Computed values

compound, space group, case, functional, volume [Å3/atom], measured
CuPS3, P42/mnm, -, r²SCAN+D4, 20.4, -
ordered Ba0.25Ca0.75Si2, R32, -, LDA, 21.5, -
CuPtZr4, P4/mmm, -, HISS, 19.8, -
GaIn2Sb3, P3m1, -, r2SCAN, 33.1, -
Ca2NI, P63/mmc, +1% biaxial strain in the (10-10) plane, r²SCAN+D3(BJ)-ATM, 22.7, -
PtRh2Zn, Cmmm, -, vdW-DF2, 15.9, -
TiMoS2Te2, P3m1, -, r²SCAN+D3(BJ)-ATM, 22.6, -
CsN2P, Fd-3m, -, HSE06, 13.6, -
burnt lime (CaO), -, -1.6% [110] uniaxial strain, r²SCAN+D3(BJ), 13.5, unstrained CaO (Fm-3m): volume = 13.91 Å³/atom (diffraction)
L12 TiPd3, Pm-3m, -, optB86b-vdW, 14.7, volume = 13.94 Å³/atom (diffraction)
Ca3Ga3O14Si2Ta, P321, -, r²SCAN+D3(BJ), 12.2, "volume = 12.34 Å³/atom (293 K, diffraction)"
BaCdOS, P63mc, -, PET-OMAD-S+D3(BJ) (machine-learned potential), 22.5, -